Formula & Symmetry & Case & Method & Remark & Theoretical bandgap [eV] & lab value \\
\hline
Br4 Cd1 Zn1 & C2/m, monoclinic & 2D form, 2 layers & HSE06@PBE & - & 4.21 & - \\
CdCl2-type cobaltous chloride & - & 2D form, 1 layer & HSE03 & - & 3.92 & CoCl2 (R-3m): band gap = 3.9 eV (film, 1 layer, scanning tunnelling spectroscopy at low temperature) \\
Ge1 La1 Pt1(110) slab & I4₁md, tetragonal & 4.5 Å film & PBE & - & 0.00 & bulk Ge1 La1 Pt1 (tI12 (LaPtSi type), I41md): band gap = 0 eV (a metal, no gap) \\
In2 O6 W1(001) slab & P4₂/mnm, tetragonal & 4.8 Å film & r2SCAN & - & 1.57 & - \\
Ga2 N4 Sc1 Y1 & P2/m, monoclinic & - & GW (G₀W₀@PBE) & - & 2.26 & - \\
As3 Bi1 In12 P6 Sb2 & P1, triclinic & - & HSE06 & doubtful: the step to a band edge, which was taken from another method's bands, may not hold here & 0.00 & - \\
Al3PAs2 & P3m1 & (11-20) surface, 7.9 Å film & HSE03 & - & 1.66 & - \\
PbSnSTe & R3m & - & PBE & - & 0.29 & - \\
Al1 As1 Ga2 P2 & P3m1, trigonal & - & GLLB-SC & - & 2.24 & - \\
InN (indium mononitride) & - & (101̄0) facet, 15.3 Å film & LDA & - & 0.24 & bulk InN (P63mc): band gap = 0.7 eV (300 K, direct) \\
γ-tin difluoride & P4₁2₁2, tetragonal & - & HSE06@PBE & - & 4.05 & - \\
Tl2WCl6 & Fm-3m & (111) surface, 5.8 Å film & r2SCAN+SOC & - & 0.00 & - \\
Ga1 In2 O6 Sc1 & R3, rhombohedral & - & HSE06 & - & 3.76 & - \\
rhombohedral germanium(II) selenide & - & 2D form, 2 layers & HSE06@PBE & - & 1.47 & GeSe (Pnma): band gap = 1.26 eV (nanostructure, 4 layers, diffuse reflectance) \\
RuPd & P4/mmm & - & LAK & - & 0.00 & - \\
orthorhombic tridymite (silicon(IV) oxide) & C222₁, orthorhombic & - & GLLB-SC & - & 9.96 & SiO2 (quartz, P3121): band gap = 9.0 eV (approximate) \\